{"compound": "ScNi4Cu", "space_group": "F-43m", "method": "r²SCAN", "remark": "the magnetic order is undecided", "net spin moment [μB per atom]": 0.2}
{"compound": "CuCrO4", "space_group": "Pnma", "method": "r2SCAN+rVV10", "ρ [g/cm³]": 4.23, "energy above the lowest-energy combination of other phases [meV/atom]": -60, "cohesive energy E_c [eV per atom]": 4.69}
{"compound": "DyPaO4", "space_group": "P4/mmm", "system": "(100) surface", "method": "r²SCAN", "surface energy σ [J/m2]": 1.2}
{"compound": "Sr3Ru4O16", "space_group": "P-4", "method": "r2SCAN+U", "shear modulus [GPa]": 18, "modulus of elasticity [GPa]": 47}
{"compound": "zircon-type LuAsO4", "method": "r²SCAN", "ρ [g/cm³]": 6.87, "cohesive energy E_c [eV per atom]": 5.63}
{"compound": "V2O5", "space_group": "P4/n", "method": "r2SCAN+D4", "energy above the lowest-energy combination of other phases [meV/atom]": -67}
{"compound": "OsTeSe", "space_group": "P213", "method": "r2SCAN+rVV10", "ρ [g/cm³]": 11.06, "cohesive energy E_c [eV per atom]": 4.75}
{"compound": "NiPb(100) surface", "space_group": "P4/nmm", "system": "spin-restricted", "method": "r²SCAN", "work function [eV]": 4.0}
{"compound": "CeTbSe3", "space_group": "Fddd", "method": "r²SCAN", "ΔH_f [eV per atom]": -2.2}
{"compound": "K4Ta2Se9", "space_group": "P-1", "method": "r²SCAN", "ρ [g/cm³]": 4.25, "cohesive energy E_c [eV per atom]": 3.88}
{"compound": "BaCa5YBi2AlO6", "space_group": "Cmcm", "method": "r²SCAN", "average volume per atom [Å^3/atom]": 21}
{"compound": "Be3BPON4", "space_group": "P21", "method": "HSE", "calculated E_gap [eV]": 7.1}
{"compound": "BiSc3S6", "space_group": "P21/m", "method": "HSE", "calculated E_g^dir [eV]": 2.46}
{"compound": "Mg2PdO4(110) surface", "space_group": "Imma", "method": "r²SCAN", "surface energy σ [J/m2]": 1.5}
{"compound": "BaWS4", "space_group": "P21/c", "method": "r²SCAN", "ρ [g/cm³]": 4.37, "energy above the lowest-energy combination of other phases [meV/atom]": 27, "cohesive energy E_c [eV per atom]": 4.91}
{"compound": "LiSrCu7Mn3Ge4Se16", "space_group": "P1", "method": "r²SCAN", "average volume per atom [Å^3/atom]": 23}
{"compound": "monoclinic TlS", "space_group": "C2/c", "method": "HSE", "calculated E_gap [eV]": 1.2, "experimental value": "TlS (I4/mcm): band gap = 1.1 eV (single crystal)"}
{"compound": "Ag15Cu8Hg(PO4)8", "space_group": "P1", "method": "r²SCAN", "ρ [g/cm³]": 6.26, "energy above the lowest-energy combination of other phases [meV/atom]": 74, "cohesive energy E_c [eV per atom]": 4.26, "total density of states (TDOS) at E_F [per eV per atom]": 0.00}
{"compound": "MnBr2", "space_group": "P-3m1", "method": "r2SCAN+rVV10", "ΔH_f [eV per atom]": -1.2, "experimental value": "formation enthalpy = -379 kJ/mol (trigonal, 298 K)"}
{"compound": "Sc4NbC4(11-2) surface", "space_group": "C2/m", "method": "r²SCAN", "surface energy σ [J/m2]": 1.3}
{"compound": "Ag8Ir8O27", "space_group": "R3m", "method": "r²SCAN", "ρ [g/cm³]": 9.19, "energy above the lowest-energy combination of other phases [meV/atom]": 34, "cohesive energy E_c [eV per atom]": 4.23, "total density of states (TDOS) at E_F [per eV per atom]": 0.62}
{"compound": "Ba5Al5Sn", "space_group": "P-6m2", "method": "r²SCAN", "calculated E_gap [eV]": 0.0}
{"compound": "Ba2V2O7", "space_group": "P-1", "method": "HSE", "remark": "without LO-TO splitting", "maximum zone-center phonon frequency (no LO-TO splitting) [cm^-1]": 961}
{"compound": "RbTh2(AsO4)3", "space_group": "C2/c", "method": "r²SCAN", "ρ [g/cm³]": 6.03, "energy above the lowest-energy combination of other phases [meV/atom]": -42, "cohesive energy E_c [eV per atom]": 5.52}